With DFT (r2SCAN), we obtain for Li2WO4-IV [C2/c] a shear modulus of 31 GPa and a Young's modulus of 82 GPa. With DFT (r2SCAN), we obtain for BaCoSi2 [Pmmn] a shear modulus of 33 GPa and a Young's modulus of 86 GPa. Calculations on Ti8C5 [R-3m] with DFT (r2SCAN) yield a shear modulus of 123 GPa and a Young's modulus of 300 GPa. With DFT (r2SCAN), we obtain for sinoite (disilicon dinitride oxide) a shear modulus of 102 GPa and a Young's modulus of 244 GPa. Measurements on it find a shear modulus of 100 GPa (ceramic, 99.6% dense) and a Young's modulus of 220 GPa (ceramic, hot-pressed). Calculations on wolframite-type MnMoO4 [P2/c] with DFT (r2SCAN) yield a shear modulus of 49 GPa and a Young's modulus of 131 GPa. With r2SCAN+U, we obtain for ScV2O6 [Pnc2] a shear modulus of 74 GPa and a Young's modulus of 194 GPa. Calculations on Nb5H4 [Cccm] with DFT (r2SCAN) yield a shear modulus of 58 GPa and a Young's modulus of 158 GPa. Calculations on In5P3S3 [Cm] with r2SCAN+rVV10 yield a shear modulus of 22 GPa and a Young's modulus of 57 GPa. Calculations on Ag2ZnSiTe4 [I-4] with r2SCAN+rVV10 yield a shear modulus of 17 GPa and a Young's modulus of 46 GPa. Calculations on distrontium cerium oxide [Pbam] with r2SCAN+U yield a shear modulus of 50 GPa and a Young's modulus of 129 GPa. Calculations on orthorhombic CaVO3 with r2SCAN+U yield a shear modulus of 100 GPa and a Young's modulus of 255 GPa. With DFT (r2SCAN), we obtain for CuAsTe [Pnma] a shear modulus of 23 GPa and a Young's modulus of 61.1 GPa. Calculations on PaCF [R-3m] with DFT (r2SCAN) yield a shear modulus of 71.8 GPa and a Young's modulus of 187 GPa. Calculations on CdAlSbTe [R3m] with DFT (r2SCAN) yield a shear modulus of 13 GPa and a Young's modulus of 35 GPa. Calculations on NaScS2 [R-3m] with DFT (r2SCAN) yield a shear modulus of 39 GPa and a Young's modulus of 95 GPa. With DFT (r2SCAN), we obtain for ScTi2Co3 [P4/mmm] (non-spin-polarized) a shear modulus of 57.6 GPa and a Young's modulus of 154 GPa. Calculations on Fe9Ti3O16 [P-1] with r2SCAN+U yield a shear modulus of 55 GPa and a Young's modulus of 150 GPa. With r2SCAN+U+rVV10, we obtain for Mg2VO3 [P-3m1] a shear modulus of 128 GPa and a Young's modulus of 309 GPa. Calculations on Fe3Co4Ga [P4/mmm] with DFT (r2SCAN) yield a shear modulus of 115 GPa and a Young's modulus of 290 GPa. Calculations on CuAl3As2Se2 [P-4m2] with DFT (r2SCAN) yield a shear modulus of 37 GPa and a Young's modulus of 95 GPa. With DFT (r2SCAN), we obtain for CaCo2B2 [I4/mmm] a shear modulus of 85 GPa and a Young's modulus of 204 GPa. Calculations on thortveitite (scandium pyrosilicate) (non-spin-polarized) with DFT (r2SCAN) yield a shear modulus of 78.3 GPa and a Young's modulus of 204 GPa. Measurements on Sc2Si2O7 (beta (type C), C2/m) find a Young's modulus of 229 GPa (ceramic, 300 K, nanoindentation). Calculations on KIrO3 [Pm-3m] with DFT (r2SCAN) yield a shear modulus of 108 GPa and a Young's modulus of 270 GPa. With DFT (r2SCAN), we obtain for HfTa2B4 [Immm] a shear modulus of 237 GPa and a Young's modulus of 556 GPa. Calculations on dinickel nitride [P4/mmm] with DFT (r2SCAN) yield a shear modulus of 85 GPa and a Young's modulus of 229 GPa. Calculations on Mn2V3O8 [C2/m] with DFT (r2SCAN) yield a shear modulus of 52 GPa and a Young's modulus of 141 GPa. With r2SCAN+rVV10, we obtain for SrPd2Ge2 [I4/mmm] a shear modulus of 36 GPa and a Young's modulus of 96 GPa. Calculations on BiIn3Te2 [P-3m1] with r2SCAN+rVV10 yield a shear modulus of 21 GPa and a Young's modulus of 55 GPa. With DFT (r2SCAN), we obtain for V2SnC MAX phase [P63/mmc] a shear modulus of 82 GPa and a Young's modulus of 204 GPa. With DFT (r2SCAN), we obtain for iron monosilicide [Pm-3m] a shear modulus of 139 GPa and a Young's modulus of 355 GPa. As measured, FeSi (P213) has a shear modulus of 116.5 GPa (ultrasonic interferometry with synchrotron X-rays) and a Young's modulus of 310 GPa. Calculations on eta-Ti4Cu2O with DFT (r2SCAN) yield a shear modulus of 88 GPa and a Young's modulus of 225 GPa. Calculations on zinc-blende magnesium telluride with r2SCAN+rVV10 yield a shear modulus of 13.1 GPa and a Young's modulus of 35.4 GPa.